ruthenium oxide [No. 141] by PBEsol -> volumetric mass density 6.248 g/cm³, nearest-neighbor distance averaged over all atoms 1.958 Å, unit cell dimension a 3.803 Å, c 9.782 Å, mean bond length between the Ru site and its 6 nearest neighbours 1.965 Å; vs experimental value: RuO2 (tetragonal, P42/mnm): density = 6970 kg/m³ (298 K)
AsBGa2Sb2 [No. 119] by PBEsol -> volumetric mass density 6.866 g/cm³, nearest-neighbor distance averaged over all atoms 2.457 Å, unit cell dimension a 5.085 Å, c 8.767 Å, mean bond length between the B site and its 6 nearest neighbours 2.515 Å
YScAlN3 [Cmmm] by PBEsol -> volumetric mass density 4.836 g/cm³, nearest-neighbor distance averaged over all atoms 2.101 Å, unit cell dimension a 4.572 Å, b lattice parameter 13.34 Å, c 4.567 Å, mean bond length between the Al site and its 6 nearest neighbours 2.211 Å
cubic perovskite NbO3Sr [No. 221] by PBE -> volumetric mass density 5.668 g/cm³, nearest-neighbor distance averaged over all atoms 2.198 Å, unit cell dimension a 4.060 Å, mean bond length between the Nb site and its 6 nearest neighbours 2.030 Å; vs experimental value: a = 4.02 Å (cubic perovskite)
ordered Hf0.2Zr0.8S2 [No. 166] by PBE -> volumetric mass density 4.691 g/cm³, nearest-neighbor distance averaged over all atoms 2.702 Å, unit cell dimension a 4.420 Å, c 54.24 Å, mean bond length between the S site and its 4 nearest neighbours 2.708 Å
ordered YAl0.5Ga0.5O3 [No. 146] by PBE -> volumetric mass density 5.122 g/cm³, nearest-neighbor distance averaged over all atoms 2.025 Å, unit cell dimension a 5.412 Å, c 14.21 Å, mean bond length between the Y site and its 6 nearest neighbours 2.279 Å
S4Se2V3 [No. 164] by rVV10 -> volumetric mass density 4.313 g/cm³, nearest-neighbor distance averaged over all atoms 2.406 Å, unit cell dimension a 3.305 Å, c 17.86 Å, mean bond length between the V site and its 6 nearest neighbours 2.424 Å
Sb2RuFeO6 [R3] by PBE -> volumetric mass density 6.333 g/cm³, nearest-neighbor distance averaged over all atoms 2.027 Å, unit cell dimension a 5.639 Å, c 14.18 Å, mean bond length between the Sb site and its 6 nearest neighbours 2.356 Å
CsKWF6 [P42/mmc] by LDA -> volumetric mass density 5.292 g/cm³, nearest-neighbor distance averaged over all atoms 2.172 Å, unit cell dimension a 6.099 Å, c 7.927 Å
MoS3SeTa [No. 156] by r2SCAN+D3(BJ) -> volumetric mass density 6.490 g/cm³, nearest-neighbor distance averaged over all atoms 2.455 Å, unit cell dimension a 3.281 Å, c 12.41 Å, mean bond length between the Mo site and its 6 nearest neighbours 2.473 Å
Cu4SnAs [P4mm] by PBEsol -> volumetric mass density 8.454 g/cm³, nearest-neighbor distance averaged over all atoms 2.517 Å, unit cell dimension a 3.817 Å, c 6.038 Å, mean bond length between the Sn site and its 9 nearest neighbours 2.683 Å
MoP4TaW2 [No. 38] by r2SCAN -> volumetric mass density 10.80 g/cm³, nearest-neighbor distance averaged over all atoms 2.468 Å, unit cell dimension a 3.219 Å, b lattice parameter 6.515 Å, c 11.27 Å, mean bond length between the P site and its 6 nearest neighbours 2.475 Å